Computed values

formula  space group  case  method  remark  result  observed
Cd₂K₂O₃  P2₁/c, No. 14  negative charge carriers (e⁻)  r2SCAN + SOC  -  thermoelectric power (TEP) at 300 K with doping of 1e+18 per cubic centimetre -317 uV/K; thermoelectric power (TEP) at 300 K with doping of 1e+19 per cubic centimetre -139 uV/K; thermoelectric power (TEP) at 300 K with doping of 1e+20 per cubic centimetre -39 uV/K  -
ZrNiAl-type RuScSi  -  -  r2SCAN  -  max. phonon frequency 445 cm⁻¹; phonon band center 250 cm⁻¹; Debye temp. (from avg. phonon frequency) 480 K; maximum phonon gap width Δω_max 0 cm⁻¹; zero-point vibrational energy 46.6 meV/atom; mass-specific isochoric heat capacity at 298 K 0.376 J g⁻¹ K⁻¹  RuScSi (orthorhombic Co2P-type (TiNiSi-type), Pnma): Debye temperature = 388 K (calorimetric, low-temperature specific heat)
In₂TiMg  P4/mmm, No. 123  -  r2SCAN  -  mean vibrational wavenumber of the Mg sublattice 222 cm⁻¹; mean vibrational wavenumber of the Ti sublattice 174 cm⁻¹; mean vibrational wavenumber of the In sublattice 111 cm⁻¹  -
AlGaCu₂Se₂S₂  C2, No. 5  at 600 K  r2SCAN  -  lattice component of thermal conductivity (κl) 2.9 W m-1 K-1; κL (isotopically pure) 2.9 W m-1 K-1; lattice thermal conductivity at a grain size of 100 nm 1.6 W m-1 K-1; lattice component of thermal diffusivity 1.4 mm²/s; constant-volume heat capacity 2.02 MJ/(m³ K); heat-capacity-weighted anharmonic phonon linewidth as a percentage of frequency 6.2  -
AgZn₃C₄O₁₂  C2, No. 5  at 300 K  r2SCAN  -  single-grain lattice thermal conductivity κl (a axis, 100 nm grain) 1.9 W m-1 K-1; single-grain lattice thermal conductivity κl (b axis, 100 nm grain) 1.7 W m-1 K-1; c-axis lattice thermal conductivity of a single 100 nm grain 2.1 W m-1 K-1  -
MnGeSe₃  R3̄, No. 148  at 600 K  r2SCAN+rVV10  -  Λ_median of heat-carrying phonons 17 nm; median vg of heat-carrying phonons 2.0 km/s; median phonon lifetime (heat-carrying modes) 7.1 ps  -
HgCu₂SiTe₃S  Cm, No. 8  free holes  r2SCAN + SOC  The undoped crystal's own electrons and holes change the coefficient by 10 μV/K or more up to 10¹⁸ per cm³ at 300 K, up to 10¹⁹ at 600 K and up to 10²⁰ at 900 K, and the second set's often at heavier doping and lower temperature too. Those values, of which some even have their sign reversed, hang on the gap, and on giving electrons and holes the same relaxation time. r2SCAN usually makes a gap too narrow. HSE06 gives these bands a gap of 0.70 eV  max. power factor/τ (Seebeck magnitude ≥ 100 μV/K, T = 300 K) 3.9 ×10¹⁰ W/(m K² s); max. power factor/τ (Seebeck magnitude ≥ 100 μV/K, T = 600 K) 26 ×10¹⁰ W/(m K² s)  -
Mn₂Na₄O₅  Fddd, No. 70  at 600 K  r2SCAN+U  -  size of cubic forces relative to harmonic forces in per cent for classical thermal motion 25; % of heat-carrying phonon scattering from 4ph processes 13; percentage of κ_lat carried by phonon coherences 17  -